DFT results

formula; space group; case; theory; remark; result; observed
Pd3 Sr1 Zn2; P6/mmm, #191; -; r2SCAN; -; E_f -0.68 eV per atom; -
VGa; Cmcm; +1.5% biaxial strain in the (001) plane, other dimensions held; r2SCAN; without LO-TO splitting; highest optical phonon frequency at Γ 302 cm-1; -
TaW3Mo3Al; R3; on the lattice of TaNb3Mo3Al; r2SCAN; -; bulk resistivity at room temperature 71.2 μΩ cm; -
Mg4GeSe5; I4/m; +1.5% biaxial strain in the (001) plane; PBEsol; -; "strain energy 4.153 meV per atom; average in-plane stress (tensile positive) 2.075 GPa"; -
Si3 Ti2; P63/mmc, #194; -; HSE06; -; E_f -0.41 eV per atom; -
ordered LuI0.5Cl0.5Br2; P1, #1; -; rVV10; -; lowest optical-branch frequency at the BZ center (negative for an imaginary mode) 40.56 cm-1; -
As1 Na1 Sn1; P3m1, #156; -; LDA; -; "elastic stiffness coefficient c33 39.29 GPa; elastic stiffness coefficient c44 11.18 GPa; Poisson's ratio (Voigt–Reuss–Hill average) 0.267; polycrystalline longitudinal sound velocity 3.461 km/s; speed of sound (shear waves, polycrystal) 1.952 km/s; ΘD (elastic) 217.3 K"; -
Cd6 Pd1 Pt1 Sr2; Amm2, #38; -; r2SCAN; -; lowest optical-branch frequency at the BZ center (negative for an imaginary mode) 43.69 cm-1; -
Cd2ZnTe3; P3m1; -; PET-MAD-S 1.6 (machine-learned potential); -; volume 32.9 Å³/atom; -
C1 Ca1 N1 Pt1; P4/nmm, #129; -; vdW-DF3-opt2; -; calculated band gap 0.00 eV; -
ordered Ga0.75Al0.25P0.75As0.25; Cm, #8; -; r2SCAN; -; E_f -0.56 eV per atom; -
Al2 Co3 Ge1; P4/mmm, #123; -; HSEsol; -; "elastic stiffness coefficient c13 123.1 GPa; elastic stiffness coefficient c33 288.0 GPa; elastic stiffness coefficient c44 102.1 GPa; largest atomic spin magnetic moment 0.898 μB; Poisson's ratio (Voigt–Reuss–Hill average) 0.269; polycrystalline longitudinal sound velocity 6.464 km/s"; -
Heusler LiAg2In; -; -; LDA; -; volume 16.5 Å³/atom; volume 17.72 Å³/atom (diffraction)
Ba1 K2 O7 Ta2; I4/mmm, #139; at 8 GPa; r2SCAN; without LO-TO splitting; highest optical phonon frequency at Γ 854 cm-1; -
CoAu2CuSn2; Immm; +1.5% uniaxial strain along [100]; HSE06; not the ground state; calculated band gap 0.00 eV; -
Ru3CdSiGe; I4/mmm; -; PBEsol; -; "ρ_calc 10.23 g cm⁻³; mean nearest-neighbor separation 2.547 Å; lattice constant a 4.194 Å; unit-cell parameter c 19.05 Å; avg. NN distance at the Cd site (14 neighbors) 2.937 Å"; -
Hf2 S1 Se5 Sn1; P3m1, #156; +0.8% uniaxial strain along [11-20]; r2SCAN+D3(BJ); -; calculated minimum vertical band gap 1.389 eV; -
Cu1 Zn2 Zr1; F-43m, #216; -; PET-OMAD-S (machine-learned potential); -; bulk modulus 116 GPa; -
Nb1 Ru1 Ta2; Fm-3m, #225; -; r2SCAN; -; "ρ_calc 13.89 g cm⁻³; mean nearest-neighbor separation 2.784 Å; lattice constant a 6.429 Å; avg. NN distance at the Nb site (8 neighbors) 2.784 Å"; -
ordered In0.5Ga0.5As0.25P0.5Sb0.25; P2, #3; -2% biaxial strain in the (100) plane; LDA; -; volume 24.4 Å³/atom; -
Ge2 Hf1 Si2 W1; P4mm, #99; on the lattice of NbWGe2Si2; r2SCAN; -; "mean nearest-neighbor separation 2.609 Å; avg. NN distance at the Hf site (10 neighbors) 2.769 Å"; -
ordered Ga0.5Al0.5As0.5Sb0.5; Pmc21, #26; +1% biaxial strain in the (100) plane, other dimensions held; r2SCAN; without LO-TO splitting; highest optical phonon frequency at Γ 343 cm-1; -
HfYB4; Pmmm; -; PET-OMAD-S (machine-learned potential); -; volume 10.7 Å³/atom; -
Cd1 Pb1 S1 Se1; P3m1, #156; -; PET-OMat-S (machine-learned potential); without LO-TO splitting; highest optical phonon frequency at Γ 262 cm-1; -